We ran PBEsol on TaRuBa₂O₆ in P4/mmm and found that its calculated band gap E_g is 0.0 eV. We ran HSE06@PBE on Li₂SbOF₅ in P3₁ ((0001) plane strained biaxially by +1.6%) and found that its calculated band gap E_g is 4.5 eV. We ran vdW-DF-cx on diamond-cubic germanium and found that its calculated band gap E_g is 0.0 eV. We ran HSE06 on CuPt-ordered In₀.₅Ga₀.₅Sb ((0001) plane strained biaxially by -1.5%) and found that its calculated band gap E_g is 0.0 eV. As measured, unstrained In0.5Ga0.5Sb (alloy, F-43m) has a band gap of 0.34 eV. We ran PBE on ordered RbBr₀.₅Cl₀.₅ in P4/mmm (in the unit cell of Cs₂BrCl) and found that its calculated band gap E_g is 4.1 eV. We ran PBE0@PBE on Li2TaNbO6 in R3 and found that its calculated band gap E_g is 6.1 eV. When Ti4C2Ge in R3m is calculated with r2SCAN+rVV10, the calculated band gap E_g is 0.0 eV. We ran rSCAN on NiAgIn in P3m1 (+1% uniaxial strain along [1-100]) and found that its calculated band gap E_g is 0.0 eV. When ordered W₀.₂₅Mo₀.₇₅S₂ in Cm (+1.5% [001] uniaxial strain, lateral dimensions fixed) is calculated with GFN1-xTB (tight binding) (remark: doubtful: it relaxed to a cell whose proportions differ from the given one's by over 8%), the calculated band gap E_g is 0.9 eV. When ordered Ga₀.₇₅Al₀.₂₅Sb₀.₂₅As₀.₇₅ in Cm is calculated with HSE06@PBE, the calculated band gap E_g is 0.7 eV. We ran HSE06@PBE on W4Se7Te in Cm (+2.4% biaxial strain in the (100) plane, other dimensions held) and found that its calculated band gap E_g is 1.2 eV. When an ultrathin sheet of BiSbS₃ is calculated with PBEsol, the calculated band gap E_g is 1.4 eV. We ran LDA on GaSbN₂ in P3m1 (remark: doubtful: so small a gap may close between the k-points) and found that its calculated band gap E_g is 0.0 eV. We ran PBE+D3(BJ) on W2MoReTe8 in Pm (+1.6% uniaxial strain along [100], other dimensions held) and found that its calculated band gap E_g is 0.0 eV. When Zn₄Cd₂S₃Te₃ in Cm ((001) plane strained biaxially by +3%) is calculated with HSE06@PBE, the calculated band gap E_g is 1.3 eV. When ordered Na₀.₅Li₀.₅TaO₃ in R3 is calculated with PBEsol, the calculated band gap E_g is 3.3 eV. When wurtzite AlN in P63mc is calculated with HSE06+D4, the calculated band gap E_g is 5.4 eV. In experiments on AlN (P63mc), the band gap is 6.1 eV. We ran TPSS on Mn₂PBr in P3m1 and found that its calculated band gap E_g is 0.0 eV. We ran GW (G0W0@PBE) on NaZnP in P4/nmm and found that its calculated band gap E_g is 1.7 eV. We ran r2SCAN on 24R-carborundum and found that its calculated band gap E_g is 2.1 eV. In experiments on it, the band gap is 2.73 eV (24R, indirect, exciton energy gap (exciton binding energy not added), low temperature, optical absorption and luminescence). We ran PBE+D3(BJ) on GaAlNP in Pm (+2.25% shear, axes [001] and [100]) and found that its calculated band gap E_g is 0.0 eV. We ran GW (G0W0@PBE) on 3R-RhCuO₂ ((0001) plane strained biaxially by +3.6%) and found that its calculated band gap E_g is 1.3 eV. Experimentally, RhCuO2 (R-3m) has an optical gap of 1.9 eV (roughly, at an unstated temperature, by diffuse reflectance, on a powder). When SnGeN2 in R3m is calculated with PBE, the calculated band gap E_g is 0.8 eV. We ran revPBE on ZrSi₃C₄ in P3m1 (in the unit cell of TiSi₃C₄) and found that its calculated band gap E_g is 0.8 eV.